SrCaF4 (R-3m, No. 166), +3% biaxial strain in the (0001) plane by PET-OMAD-S (machine-learned potential) -> volume per atom 15.1 Å^3/atom
HfSnS2Se2 (P3m1, No. 156), +1% biaxial strain in the (0001) plane by optB88-vdW -> strain energy 2.028 meV atom⁻¹, mean in-plane stress (negative in compression) 1.302 GPa
ZrMoSi (P-62m, No. 189) by GGA-PBEsol -> density of states within about 0.2 eV of the Fermi energy 1.042 states/eV per atom
dicobalt silicide (P-62m, No. 189) by GGA-PBEsol -> E_f -0.41 eV per atom [observed: Co2Si (Pnma): formation enthalpy -117.2 kJ/mol (298 K)]
MnZnO2 (P3m1), +1.5% biaxial strain in the (0001) plane by GGA-PBEsol -> cell parameter a 3.339 Å, cell parameter along the c axis 5.230 Å, D_calc 5.008 g cm⁻³, average nearest-neighbor distance ⟨dNN⟩ 2.004 Å, min. Mn–1NN distance 2.032 Å, longest center-to-vertex distance in the Mn coordination polyhedron 2.036 Å
rock-salt ZnTe (Fm-3m) by GGA-PBEsol -> single-crystal elastic constant C44 17.80 GPa, isotropic Poisson ratio (VRH) 0.339, longitudinal sound speed in the polycrystalline material 3.676 km s⁻¹, transverse acoustic velocity vT in polycrystalline form 1.813 km s⁻¹, θD from the mean sound velocity 214.3 K [observed: ZnTe (F-43m): Poisson's ratio 0.3, longitudinal speed of sound 3.8 km/s (298 K), Debye temperature 225 K (from low-temperature elastic constants, on a single crystal)]
PtCo3SnS2 (R-3m, No. 166) by LDA (remark: doubtful) -> density of states within about 0.2 eV of the Fermi energy 0.952 states/eV per atom, spin polarization P close to the Fermi level 3.98 %
Ga2AlAs3 (I-4m2, No. 119) by PBE0@PBE -> calculated band gap 1.92 eV